First-principles data

| Crystal | Symmetry | Case | Method | Result | expt. |
|---|---|---|---|---|---|
| La₃Ga | Pm-3m, cubic | - | PBEsol | formation energy -0.29 eV/atom | - |
| Fe₅Ni | Cmmm, orthorhombic | - | r2SCAN+rVV10 | largest atomic moment 3.01 μB; magnetisation 2.46 T; size of the spin polarisation at Fermi level 49 %; lead of parallel spins over the best other order 148 meV per magnetic atom | - |
| ordered Hf₀.₇₅Zr₀.₂₅O₂ | P1, triclinic | - | evGW0 from r2SCAN | least direct gap by evGW0 6.73 eV | - |
| Ir3Zn5 | Cmmm | - | r2SCAN | net magnetic moment 0.00 μB/atom | - |
| (110) TiPd₂Cu surface | I4/mmm, tetragonal | - | r2SCAN | work function 4.05 eV | - |
| AgSnSe2 | R-3m | (10-11) surface | RPBE | surface energy 0.15 J/m2 | - |
| (101) La₄Bi₂Te surface | I-42d, tetragonal | - | r2SCAN | surface energy 0.77 J/m2 | - |
| Sc2N | R-3m | - | RPA on RPBE's orbitals, for r2SCAN's lowest face | surface energy by the RPA 1.44 J/m² | - |
| MnPd | P4/mmm, tetragonal | - | OFR2 | volume 14.1 Å³/atom | volume 14.84 Å³/atom (diffraction) |
| (110) TiV₃ surface | P4/nmm, tetragonal | - | the study of adsorption in HSE06+D4 (starting from r2SCAN's structures) | adsorption energy of H by HSE06+D4 -1.08 eV | - |
| CoNiSi₄ | P4/mmm, tetragonal | - | r2SCAN | shear modulus 89 GPa; Young's modulus 230 GPa | - |
| MgPd₄Si₂ | P4₂/mnm, tetragonal | nonmagnetic calculation | r2SCAN | formation energy -0.59 eV/atom | - |
| α-Bi₂O₂(SeO₃) | - | - | derived from HSE06, and from the study of self-trapping (r2SCAN+rVV10, with the carrier's self-interaction removed), with any spin-orbit correction | computed band gap, with any spin-orbit shift, less the depth of the self-trapped electron's level 1.10 eV | - |
| (001) Sr₂CuO₂Se surface | P4/mmm, tetragonal | - | r2SCAN | work function 5.44 eV | - |
| (010) Sc(SH)S surface | Cmc2₁, orthorhombic | - | r2SCAN+rVV10 | surface energy 0.11 J/m2 | - |
| Hf₄BC₃ | Pm-3m, cubic | - | r2SCAN | net magnetic moment 0.00 μB/atom | - |
| indium monobismuthide | F-43m, cubic | - | r2SCAN+rVV10 | density 7.10 g/cm³; energy above competing phases -39 meV/atom; cohesive energy 2.64 eV/atom; states at Fermi level 0.02 per eV per atom | - |
| CaNi5Sb3 | Cmcm | - | r2SCAN | density 7.45 g/cm³; energy above competing phases 29 meV/atom; cohesive energy 4.00 eV/atom; states at Fermi level 0.51 per eV per atom | - |
| (120) CdAlSbS surface | Pna2₁, orthorhombic | - | r2SCAN | surface energy 0.45 J/m2 | - |
| Ag2SnTe3 | Cc | (20-1) surface | r2SCAN | surface energy 0.32 J/m2 | - |
| Mg₂SnGeN₄ | Pc, monoclinic | - | HSE06 | computed least direct gap 3.04 eV; computed band gap with spin-orbit coupling 3.04 eV | - |
| TiGa₂ | I4₁/amd, tetragonal | - | LDA | volume 14.6 Å³/atom | - |
| ordered Hf₀.₉₃₇₅Ti₀.₀₆₂₅O₂ | Cm, monoclinic | - | r2SCAN | density 11.38 g/cm³; energy above competing phases 128 meV/atom; cohesive energy 7.62 eV/atom | - |
| Ga2BiP | I-42d | - | HSE06 with spin-orbit coupling | band gap by HSE06 with spin-orbit coupling 0.26 eV; inversion energy by HSE06 (negative if inverted) 0.26 eV | - |
| Ba₃PdCd₃ | Imm2, orthorhombic | - | r2SCAN | density 5.69 g/cm³; energy above competing phases 17 meV/atom; cohesive energy 2.34 eV/atom; states at Fermi level 0.71 per eV per atom | - |
| calcium monoaluminate | P2₁/m, monoclinic | compare: mixture | RPBE against the same mixture relaxed again | energy in RPBE above the mixture of its competing phases 49 meV per atom | - |
| Sc₄Sb₃Se | R-3m, rhombohedral | - | r2SCAN | volume 24.1 Å³/atom | - |
| MgPdAl | Amm2, orthorhombic | neutral Al vacancy, Al-rich | r2SCAN | formation energy 0.86 eV | - |
| (211) TaRu₃ surface | Pm-3m, cubic | - | r2SCAN | work function 4.42 eV | - |
| Ti₃CO₂ | Fddd, orthorhombic | - | r2SCAN | adsorption energy of N by r2SCAN -0.56 eV | - |
| Sc₂SbS | R-3m, rhombohedral | - | PBEsol | formation energy -1.46 eV/atom | - |
| 8H-ZnS | P63mc | (11-22) surface | r2SCAN | surface energy 0.73 J/m2 | - |